Simulation summary

ScHfW3C5 (space group P3m1, no. 156) / r2SCAN / compression modulus: 311 GPa
Gd16MnSi7O40 (space group P1) / r2SCAN (remark: the magnetic order is undecided) / net magnetic moment μ: 0.27 μ_B/atom
Ag15Al16RhSe24S8 (space group P1, no. 1) / r2SCANh / formation energy per atom: -0.81 eV per atom
Ca8Au3Si12 (space group P2, no. 3), neutral Ca-site vacancy, Ca-rich / r2SCAN / formation enthalpy: 3.23 eV
Zn2PbSi6As8 (space group P4332, no. 212) / r2SCAN / formation energy per atom: -0.17 eV per atom
In3Al7Sb10 (space group C222, no. 21) / r2SCAN+rVV10 / formation energy per atom: -0.22 eV per atom
Ba4CaSiOTe2 (space group I4/mcm, no. 140) / r2SCAN+rVV10 / crystallographic density D_x: 4.75 g/cm^3 / formation energy ΔE_cp relative to the most competing phases: 184 meV atom⁻¹ / cohesive energy per atom: 4.29 eV per atom
(1 0 -2)-oriented NaLa2SbO6 surface (space group P21/c, no. 14) / r2SCAN+U / surface formation energy: 1.10 J/m2
GdYBi22Cu8O48 (space group P1, no. 1) / r2SCAN+U / crystallographic density D_x: 8.63 g/cm^3 / formation energy ΔE_cp relative to the most competing phases: 75 meV atom⁻¹
Hf12HgTl2Pb4B6Bi3 (space group Pmm2, no. 25) / r2SCAN+rVV10 / crystallographic density D_x: 12.32 g/cm^3 / formation energy ΔE_cp relative to the most competing phases: 10 meV atom⁻¹ / cohesive energy per atom: 5.63 eV per atom / DOS at the Fermi level: 0.30 per eV per atom
CrOF (space group P-3, no. 147) / the RPA on parting layers (on PBEsol's orbitals, with r2SCAN+U+rVV10's spacing and relaxation) / RPA exfoliation energy: 10.0 meV/Å^2
Ca3AsN (space group Cmcm) / r2SCAN / compression modulus: 60 GPa
SrCaBi2 (space group P-6m2, no. 187) / r2SCAN+rVV10 / formation energy per atom: -0.97 eV per atom
BPS4 (space group P21, no. 4) / HSE06 / calculated smallest direct band-gap energy E_g,dir: 3.58 eV [measured: BPS4 (alloy, Ibam): band gap 3.3 eV (UV-vis-NIR spectroscopy)]
(10-15)-oriented ScHf2N surface (space group P3m1, no. 156) / r2SCAN / surface formation energy: 1.70 J/m2
Fe10Ga4Te3 (space group P63/m) / r2SCAN / formation energy per atom: -0.05 eV per atom